Within DFT-PBEsol, ordered Hf0.5Ti0.5Si (P4/mmm) is found to have a formation energy of -0.51 eV per atom.

RuCu2 (I4/mmm) was studied in DFT-r2SCAN, where its volume equals 12.3 Å³ per atom.

Within WC, NaS2Y (R-3m) is found to have a bulk modulus of 48 GPa.

Within DFT-r2SCAN, ordered K0.25Na0.75H (Pm-3m) is found to have a volume of 16.3 Å³ per atom.

Within DFT-PBEsol, C2HfTa (P4/nmm) is found to have a phonon-limited resistivity at 300 K of 23.7 μΩ cm.

ordered MoAs0.5Sb0.5 (P-6m2) was studied in DFT-PBEsol, where its elastic constant C13 equals 152.2 GPa, its elastic constant C33 equals 350.5 GPa, its elastic constant C44 equals 148.9 GPa, its Drude plasma energy (mean over directions) equals 4.678 eV, its Drude plasma energy (in the basal plane) equals 4.465 eV and its Drude plasma energy (along c) equals 5.076 eV.

Al2PAs (P-4m2) (+4.5% biaxial strain in the (001) plane, other dimensions held) was studied in GFN1-xTB (tight binding), where its energy relative to the unstrained cell equals 36.12 meV/atom and its mean in-plane stress, positive in tension equals 5.351 GPa.

Within PET-OMAD-S (machine-learned potential), HfMoSi (P3m1) is found to have an elastic constant C44 of 69.06 GPa, a Poisson's ratio (Hill average) of 0.380, a longitudinal speed of sound in a polycrystal of 4.532 km/s, a transverse speed of sound in a polycrystal of 1.991 km/s and an elastic Debye temperature of 258.5 K.

Within PET-OMAD-S (machine-learned potential), NbAs2 (C2/m) is found to have a shear modulus (Hill average) of 74.25 GPa, a Young's modulus (Hill average) of 185.6 GPa, a Poisson's ratio (Hill average) of 0.250, a longitudinal speed of sound in a polycrystal of 5.424 km/s, a transverse speed of sound in a polycrystal of 3.133 km/s and an elastic Debye temperature of 396.9 K.

Within DFT-PBE, orthorhombic B2Ru is found to have a density of states within about 0.4 eV of the Fermi level of 0.251 states/eV per atom.

When Si (phase not stated) is measured, the linear thermal expansion coefficient is 2.6 10⁻⁶/K (thermally oxidized Si substrate). Within DFT-PBEsol, lonsdaleite Si (remark: doubtful) is found to have a mean linear thermal expansion coefficient at 300 K of 1.938 10⁻⁶/K.

Within DFT-r2SCAN, SnAs (Fm-3m) (on the lattice of SnTe) is found to have a density of states within about 0.2 eV of the Fermi level of 0.499 states/eV per atom and a mean Fermi velocity of 10.85 10⁵ m/s.

In experiments on Hf (alpha, close-packed hexagonal, P63/mmc) at ambient pressure, a = 3.197, c = 5.057 Å. In experiments on Hf (hexagonal, P63/mmc) at ambient pressure, the density is 13.31 g/cm³ (298 K). Within DFT-PBEsol, hcp Hf (P63/mmc) (at 1 GPa) is found to have a lattice constant a of 3.150 Å, a lattice constant c of 4.988 Å, a density of 13.83 g/cm³, a mean distance to the nearest neighbour of 3.087 Å, a shortest distance from Hf to its first shell of neighbours of 3.087 Å and a longest distance from Hf to its first shell of neighbours of 3.150 Å.

Within MACE-MPA-0 (machine-learned potential), Al2MoN2V3 (P3m1) is found to have a formation energy of -0.62 eV per atom.

As measured, AuGa2 (Fm-3m) has a volume of 18.57 Å³/atom (diffraction). AuGa2 (Fm-3m) was studied in DFT-r2SCAN, where its volume equals 18.9 Å³ per atom.

Ba2CaN2 (I4/mmm) was studied in DFT-r2SCAN (remark: doubtful), where its formation energy equals -0.43 eV per atom.

ordered Cd0.5Zn0.5Se (P3m1) was studied in PET-OMAD-S (machine-learned potential), where its elastic constant C44 equals 17.46 GPa, its Poisson's ratio (Hill average) equals 0.341, its longitudinal speed of sound in a polycrystal equals 3.839 km/s, its transverse speed of sound in a polycrystal equals 1.886 km/s and its elastic Debye temperature equals 215.1 K.

Within DFT-PBEsol, RuAu (P-6m2) is found to have a volume of 15.2 Å³ per atom.

Experimentally, unstrained Na (Im-3m) has a plasma energy of 5.7 eV (by fitting optical data). Within DFT-PBEsol, bcc Na ([110], [001] shear strain component = +6.75%) is found to have a density of states within about 0.2 eV of the Fermi level of 0.460 states/eV per atom, a mean Fermi velocity of 10.67 10⁵ m/s, a Drude plasma energy (mean over directions) of 6.040 eV, a resistivity times mean free path, ρλ (mean over directions) of 13.93 10⁻¹⁶ Ω m², an energy relative to the unstrained cell of 1.983 meV/atom and a shear stress of 0.361 GPa.

HfNbC (R3m) was studied in DFT-r2SCAN, where its density equals 10.33 g/cm³, its mean distance to the nearest neighbour equals 2.211 Å, its lattice constant a equals 3.213 Å, its lattice constant c equals 15.29 Å and its mean distance from the Hf site to its 3 nearest neighbours equals 2.264 Å.

Within DFT-PBEsol, HfTi2CN2 (P3m1) is found to have a resistivity times mean free path, ρλ (in the basal plane) of 8.578 10⁻¹⁶ Ω m², a resistivity times mean free path, ρλ (along c) of 10.52 10⁻¹⁶ Ω m², a Poisson's ratio (Hill average) of 0.218, a longitudinal speed of sound in a polycrystal of 7.915 km/s, a transverse speed of sound in a polycrystal of 4.752 km/s and an elastic Debye temperature of 720.1 K.

HfOs (Pm-3m) was studied in PET-OMAD-S (machine-learned potential), where its bulk modulus equals 217 GPa.

BeHf3 (P63/mmc) was studied in DFT-PBEsol, where its volume equals 18.2 Å³ per atom.

ScGaN2 (P-4m2) was studied in DFT-PBE, where its formation energy equals -0.96 eV per atom.